First-principles data

Crystal; Symmetry; System; Method; Remark; Result; measured
K2LaNb5O15; P4/mbm; -1.2% biaxial strain in the (001) plane; AM05; -; hole mass (harmonic mean over directions) 2.348 m_e; -
Ca₂CrO₃I; P4/nmm; -; HSE06+D3(BJ); doubtful; hole mass (harmonic mean over directions) 1.413 m_e; -
Pb₂TiO₄; I4/mmm; -; GGA-PBEsol; -; hole mass (harmonic mean over directions) 0.393 m_e; -
Zn₂OCl₂; Fddd; -; r2SCAN meta-GGA; doubtful; hole mass (harmonic mean over directions) 1.296 m_e; -
C₅H₃Br₂N; Fmm2; -; DFT-LDA; -; hole mass (harmonic mean over directions) 1.047 m_e; -
MgZn₃S₄; P4̄3m; -; r2SCAN meta-GGA; -; "hole mass (harmonic mean over directions) 0.467 m_e; shear modulus (Hill average) 30.52 GPa; Young's modulus (Hill average) 80.39 GPa; elastic constant C11 97.67 GPa; elastic constant C12 60.98 GPa"; -
C22H12S4; P-1; -; rVV10; doubtful: the cell isn't fully relaxed; hole mass (harmonic mean over directions) 3.829 m_e; -
Pb3CdSnS5; R3m; -; r2SCAN meta-GGA; -; hole mass (harmonic mean over directions) 0.269 m_e; -
copper metavanadate; P1̄; +2% [001] uniaxial strain; r2SCAN meta-GGA; doubtful; hole mass (harmonic mean over directions) 3.706 m_e; -
Ge₂H₈N₂; P2₁/c; under 2 GPa; DFT-LDA; -; hole mass (harmonic mean over directions) 1.245 m_e; -
In₂Ga₃P₅; Cm; +1.2% [010] uniaxial strain; GGA-PBEsol; -; "hole mass (harmonic mean over directions) 0.176 m_e; energy relative to the unstrained cell 1.034 meV/atom; uniaxial stress, positive in tension 1.308 GPa"; -
boron arsenide; P4₂/mnm; -; GFN1-xTB (tight binding); -; hole mass (harmonic mean over directions) 0.283 m_e; -
Ag2SnCl6; R-3; -; r2SCAN+D3(BJ); doubtful; hole mass (harmonic mean over directions) 2.254 m_e; -
LiLa₂FeO₆; R3̄; biaxially strained by -3% in the (112̄0) plane, cell otherwise fixed; GGA-PBEsol; "not the ground state; doubtful"; hole mass (harmonic mean over directions) 1.052 m_e; -
carbon; C2/m; +1% [100] uniaxial strain; vdW-DF2; -; "hole mass (harmonic mean over directions) 0.571 m_e; energy relative to the unstrained cell 1.877 meV/atom; uniaxial stress, positive in tension 9.745 GPa"; C (diamond, Fd-3m): hole mass = 1.1 m_e (single crystal, 1e+16 carriers per cm³, 300 K, type IIb, p-type, optical)
K2NiF4-type Ca2GeO4; I4/mmm; +1.5% biaxial strain in the (100) plane, other dimensions held; GGA-PBEsol; -; "hole mass (harmonic mean over directions) 1.249 m_e; median energy of the optical transitions 8.599 eV; energy relative to the unstrained cell 5.365 meV/atom; mean in-plane stress, positive in tension 5.184 GPa"; -
AlGaS2; Cm; -; rVV10; -; "hole mass (harmonic mean over directions) 0.464 m_e; shear modulus (Hill average) 19.64 GPa; Young's modulus (Hill average) 49.62 GPa; Poisson's ratio (Hill average) 0.263"; -
Cd₃MgZn₂Se₅Te; Cm; under +2.25% shear between [100] and [010]; GGA-PBEsol; -; "hole mass (harmonic mean over directions) 0.216 m_e; energy relative to the unstrained cell 0.574 meV/atom; shear stress 0.304 GPa"; -
C6H5ClN2; P-1; -; rVV10; doubtful; hole mass (harmonic mean over directions) 3.753 m_e; -
MgCdZnSe₃; P6₃mc; under 6 GPa; TASK; -; "hole mass (harmonic mean over directions) 0.585 m_e; median energy of the optical transitions 7.711 eV"; -
HgBe₆Te₇; I4̄m2; -; r2SCAN meta-GGA; -; hole mass (harmonic mean over directions) 0.402 m_e; -
Pb₃MgSe₄; I4/mmm; -; GGA-PBEsol; doubtful: the gap is so narrow that the bands may be inverted; hole mass (harmonic mean over directions) 0.083 m_e; -
CoIn₂TiO₆; R3; +1.5% (0001) biaxial strain; GGA-PBEsol; doubtful: the gap is so narrow that the bands may be inverted; hole mass (harmonic mean over directions) 4.431 m_e; -
Mg3Zn3S5Se; P1; +2.4% uniaxial strain along [100]; r2SCAN meta-GGA; -; "hole mass (harmonic mean over directions) 0.591 m_e; energy relative to the unstrained cell 2.668 meV/atom; uniaxial stress, positive in tension 1.713 GPa"; -
orthorhombic cesium lead tribromide; Pnma; -0.5% (010) biaxial strain; r2SCAN+rVV10; -; hole mass (harmonic mean over directions) 1.515 m_e; unstrained CsPbBr3 (Pnma): hole mass = 0.26 m_e (angle-resolved photoelectron spectroscopy)
Ba₂Mg₄Si₃GeO₁₄; Pm; -; r2SCAN meta-GGA; -; hole mass (harmonic mean over directions) 4.290 m_e; -
Si₃Ge₄; C2/m; under 1 GPa; GFN1-xTB (tight binding); -; hole mass (harmonic mean over directions) 0.167 m_e; -
Mg₅TeSe₄; Immm; +2% (100) biaxial strain; r2SCAN meta-GGA; -; "hole mass (harmonic mean over directions) 0.435 m_e; energy relative to the unstrained cell 7.054 meV/atom; mean in-plane stress, positive in tension 2.570 GPa"; -
Cs4CdSc2Cl12; R-3m; +2.25% shear strain between [11-20] and [1-100]; r2SCAN meta-GGA; doubtful; hole mass (harmonic mean over directions) 1.836 m_e; -
SrS3; Aea2; -; r2SCAN meta-GGA; -; hole mass (harmonic mean over directions) 0.749 m_e; -
Al₃GaO₄; C2; -2% (001) biaxial strain; GGA-PBEsol; -; "hole mass (harmonic mean over directions) 1.004 m_e; median energy of the optical transitions 6.578 eV; energy relative to the unstrained cell 10.34 meV/atom; mean in-plane stress, positive in tension -6.357 GPa"; -
Sn₂H₂Cl₄; P2₁/c; -; DFT-LDA; doubtful: it relaxed to a cell whose proportions differ from the given one's by over 8%; hole mass (harmonic mean over directions) 1.056 m_e; -